Calculated properties

r2SCAN gives a (11-20) slab of ThCd2 (about 8 Å thick) a computed E_gap of 0.00 eV.
PBEsol gives the (110) facet of LiFe2ZnAs2 [Pmma, #51] (3.8 Å film) (remark: doubtful) a density of states N(E) averaged over approximately E_F ± 0.2 eV of 1.061 states/eV per atom.
LDA predicts that the (001) facet of pyrite-type PdAs2 (11.9 Å film) has a work function of 5.13 eV.
PBE predicts that CaEu [P-6m2, #187] has a ΔH_f of 0.00 eV per atom.
r2SCAN gives SrPbHfTiO6 [Pmmm] (remark: doubtful: it includes the strain energy of another functional's geometry) an excess enthalpy over a mechanical mixture of P4/mmm Sr2HfTiO6 and P4/mmm Pb2HfTiO6 of -0.564 meV atom⁻¹.
PBE gives In substituting for Pb (site 1 of 2) in Pb2TiSnO6 [P4mm] (1 in 8) a lattice constant a of 3.889 angstrom, a lattice parameter c of 9.882 angstrom, an average distance from the dopant site to its 4 nearest neighbors of 2.253 angstrom and a volume change per atom of 1.408 %.
r2SCAN predicts that the (11-20) surface of Cd3Hg2S4Se [R3m] (8.5 Å film) (remark: doubtful: it includes the strain energy of another functional's geometry) has a surface formation energy of 0.33 J/m^2.
PBEsol gives the (10-10) surface of CoSe [P63/mmc] (12.3 Å film) a density of states N(E) averaged over approximately E_F ± 0.2 eV of 0.860 states/eV per atom.
PBE+D3(BJ) gives an ultrathin sheet of beta-GaS [P6_3/mmc, #194] (2 layers) a directionally averaged hole effective mass (harmonic mean) of 3.379 mₑ.
LDA predicts that TiNbAl6 [C2/m, #12] has a density of states N(E) averaged over approximately E_F ± 0.4 eV of 0.317 states/eV per atom.
PET-MAD-S 1.6 (machine-learned potential) predicts that the (11-20) facet of PbMgSeTe [R3m, #160] (8.5 Å film) has a surface formation energy of 0.30 J/m^2.
SevenNet-0 (machine-learned potential) predicts that LaSbO4 [Cmc2_1, #36] has a bulk modulus of 125 GPa.
PBE predicts that Mg2ZnHgSeTe3 [Aem2] has an avg. distance from Zn to its 4 NNs of 2.637 angstrom.
PET-OMAD-S (machine-learned potential) predicts that a neutral tellurium vacancy (6-fold site) in PbGe2SeTe2 [P3m1, #156] (24-atom cell, from the pure elements) has a formation enthalpy of 2.09 eV.
PBEsol gives a substitutional nitrogen impurity at the oxygen site (site 2 of 3) in Cs2Al2As2O7 [C2, #5] (1 in 14) (remark: doubtful: it relaxed to a cell whose proportions differ from the given one's by over 8%) a total magnetization of the cell of 1 μ_B and a largest single-site spin moment (m_max) of 0.279 μ_B.
r²SCAN+rVV10 predicts that an ultrathin sheet of TiSnSe4 [C2/m, #12] (2 layers) has a density of states N(E) averaged over approximately E_F ± 0.2 eV of 0.203 states/eV per atom.
PBE gives the (010) surface of InGa2AlP4 [Cm] (4.0 Å film) a surface formation energy of 0.55 J/m^2.
PET-MAD-S 1.6 (machine-learned potential) gives a neutral strontium vacancy in SrCu2Sb2 [P4/nmm, #129] (30-atom cell, from the pure elements) a formation enthalpy of 3.53 eV.
r2SCAN gives Sc5InN6 [C2/m] a ΔH_f of -1.82 eV per atom.
PBEsol predicts that MgCdZn2Se3S [Cm, #8] has a directionally averaged hole effective mass (harmonic mean) of 0.313 mₑ and an excess enthalpy over a mechanical mixture of Cm MgCdZn2Se4 and Cm MgCdZn2S4 of -6.700 meV atom⁻¹.
r2SCAN predicts that GaSbP6 [R3m, #160] (remark: doubtful: it includes the strain energy of another functional's geometry) has a ΔH_f of 0.02 eV per atom.
PBEsol predicts that the (11-20) surface of CdSnAs2 [R-3m] (4.0 Å film) has an average nearest-neighbor distance ⟨d_NN⟩ of 2.528 angstrom, a film thickness t from the outermost nuclear positions of 3.406 angstrom and a shortest interatomic contact of 2.492 angstrom.
r²SCAN+rVV10 predicts that PtNiSi [P3m1] has a density of states N(E) averaged over approximately E_F ± 0.2 eV of 0.377 states/eV per atom.
PET-MAD-S 1.6 (machine-learned potential) gives RePtS2Te2 [Imm2] a bulk modulus of 44 GPa.
LDA predicts that Zn substituting for Sn in Cu3Sn [P63/mmc] (1 in 6) has a density of states N(E) averaged over approximately E_F ± 0.4 eV of 0.277 states/eV per atom.
LDA predicts that the (010) surface of thenardite (Na2SO4) [Fddd] (7.1 Å film) has an E_vac − E_CBM of 2.27 eV.
r2SCAN gives the (110) facet of chalcopyrite MgSiAs2 [I-42d, #122] (8.4 Å film) an ionization energy of 5.38 eV.
PBEsol predicts that a neutral nitrogen vacancy (site 3 of 4) in Zr2Nb3CN4 [Cm, #8] (30-atom cell, from the pure elements) has a formation enthalpy of 2.62 eV.
LDA gives YLu3O6 [R3, #146] (remark: doubtful: it includes the strain energy of another functional's geometry) a ΔH_f of -3.79 eV per atom.
Experimentally, CaMnO3 (Pnma) has a band gap of 1.55 eV (onset of optical conductivity). LAK gives CaMnO3 [Pnma, #62] (remark: not the ground state) a computed E_gap of 1.04 eV.
SevenNet-l3i5 (machine-learned potential) predicts that Al3V3N8 [R3, #146] has an elastic stiffness c44 of 34.67 GPa.
r²SCAN+rVV10 predicts that a substitutional indium impurity at the nickel site in NiBr2 [R-3m, #166] (25% In) has a total magnetization of the cell of 5.019 μ_B and a largest single-site spin moment (m_max) of 1.359 μ_B.